DFT results

Formula, Symmetry, Case, Method, Remark, Average volume per atom [Å³ per atom], measured
Ir4Cu3, R3, P = 20 GPa, optB86b-vdW, -, 12.5, -
Tl2AgIrCl6, P-3m1, -, PBEsol, -, 27.0, -
Fr2Ag3Au3S4, P-1, -, PET-MAD-S 1.6 (machine-learned potential), doubtful: it relaxed to a cell whose proportions differ from the given one's by over 8%, 31.1, -
LuHTeSe, Pm, -, PET-MAD-S 1.6+D3(BJ) (machine-learned potential), -, 25.3, -
Sc2S3, R-3c, -, GAM, -, 21.5, -
LaYBi2, R-3m, ε_biax = +0.5% in the (10-10) plane, HSE06, -, 34.1, -
Cd2SbAsBr2, Pm, -, HSE06+D3(BJ), -, 28.6, -
CsRbGe2F6, Pm, -, r2SCAN, -, 21.3, -
HfOsCoGa, F-43m, -, mBEEF, -, 14.2, -
ScCdNi4, F-43m, -, HSE06, -, 13.3, -
ordered BaSe0.5S0.5, P4/mmm, -, r2SCAN, -, 35.0, -
In2AlGaTe3Se, Cm, -, PET-MAD-S 1.6 (machine-learned potential), -, 31.3, -
Al6P5As, C222, +2.4% uniaxial strain along [010], GFN1-xTB (tight binding), -, 21.6, -
Hf2TiInC, P4/mmm, -, PET-OMat-S (machine-learned potential), -, 17.4, -
Pt4Sn, I4/m, -, PET-MAD-S 1.6 (machine-learned potential), -, 16.2, -
TaMo2CrN2, P4mm, -, PBEsol, -, 11.6, -
InGaS3, P21/m, -, LDA, -, 22.3, -
ReIr5, Cmmm, ε_biax = +3% in the (001) plane, r²SCAN+SOC, -, 14.8, -
Hf2SnGeO8, I-4m2, -, PBEsol, -, 12.3, -
D019 MoIr3, -, -, r2SCAN, -, 14.4, volume = 14.29 Å³/atom (diffraction)
AgCu5, P4/mmm, under uniaxial strain of -1.5% in the [110] direction, HSE06, -, 13.0, -
Ga4BAs5, I-4m2, under uniaxial strain of +1% in the [100] direction, HSE06, -, 21.0, -
ordered Sn0.125Ge0.625Si0.25, I-4, -, r2SCAN, -, 23.3, -
MgHgSiGeP4, I-4, -, r2SCAN, -, 21.6, -